DFT results

Q: What does rVV10 give for Sb3GaSe2S2Te2 (space group Cm, No. 8)?
A: The ρ is 5.277 g/cm³, the average nearest-neighbor distance ⟨d_NN⟩ is 2.672 Å, the lattice parameter a is 19.66 Å, the b-axis length is 4.101 Å, the c-axis lattice parameter is 7.128 Å and the β angle of the conventional unit cell is 92.43 deg.

Q: What does PBEsol give for the cesium rubidium lithium antimonide CsRbLiSb (space group P21/m, No. 11)?
A: The volume is 39.7 A^3/atom.

Task: estimate the MACE-MPA-0 (machine-learned potential) result for the sodium barium tantalum oxide NaBa2TaO5 (space group Immm, No. 71).
Answer: min. optical phonon freq. at Γ (imag. as negative) -120.3 cm-1

Task: estimate the LDA result for YScRhNi intermetallic (space group F-43m, No. 216).
Answer: DOS near E_F (about ±0.2 eV) 0.569 states/eV per atom and mean Fermi speed 5.694 10⁵ m/s

Task: estimate the PET-OMat-S (machine-learned potential) result for Co7Al (space group Fm-3m) (-1.5% uniaxial strain along [001]).
Answer: E_strain 0.676 meV/atom and applied uniaxial stress (σ > 0 for tension) -1.320 GPa

Q: What does PET-OMat-S (machine-learned potential) give for Ti4CuZn intermetallic (space group P4/mmm, No. 123)?
A: The K_0 is 108 GPa.

Task: estimate the HSE06 result for Zn2SnGePAs3 (space group P1).
Answer: volume 23.4 A^3/atom

Q: What does r²SCAN give for BaLaI5 (space group C2/c)?
A: The computed E_g^dir is 2.626 eV.

Q: What does r²SCAN+D3(BJ) give for 1T-NbTe2 (space group P-3m1)?
A: The min. optical phonon freq. at Γ (imag. as negative) is 111.8 cm-1.

Task: estimate the r²SCAN+D3(BJ) result for TaNb2Se6H3 (space group Cm).
Answer: computed E_g^dir 1.948 eV

Task: estimate the PBEsol result for SnGe7 (space group R3).
Answer: DOS near E_F (about ±0.2 eV) 0.270 states/eV per atom

Task: estimate the mBEEF result for L12 Fe3Ge (biaxial ε_∥ = -0.8%, (001) plane).
Answer: magnetic moment 1.88 Bohr magnetons per atom
As measured, unstrained Fe3Ge (cubic L1_2 (ε1), Pm-3m) has a saturation moment per atom of 1.65 μB (0 K).

Q: What does PBEsol give for LiTaOsSi (space group F-43m)?
A: The K_0 is 218 GPa.

Q: What does r²SCAN give for Rh2O3(II)-type indium oxide (uniaxial strain ε = +1.5% along [010])?
A: The volume is 12.4 A^3/atom.
Experimentally, unstrained In2O3 (R-3c) has a volume of 12.61 Å³/atom (diffraction).

Task: estimate the PBEsol result for SrRhO6I (space group P312).
Answer: volume 14.0 A^3/atom

Task: estimate the N12 result for ScPd2Zn3 (space group P4mm).
Answer: DOS near E_F (about ±0.4 eV) 0.462 states/eV per atom